- CaFe2O4-type SrIn2O4, at the r²SCAN equilibrium geometry: LC-ωPBE theoretical band gap 8.8 eV [lab value: band gap 3.6 eV (tunnel structure)]
- NaCl-type SrTe: revPBE theoretical least direct gap 2.63 eV [lab value: smallest direct gap 3.6 eV (optical spectroscopy)]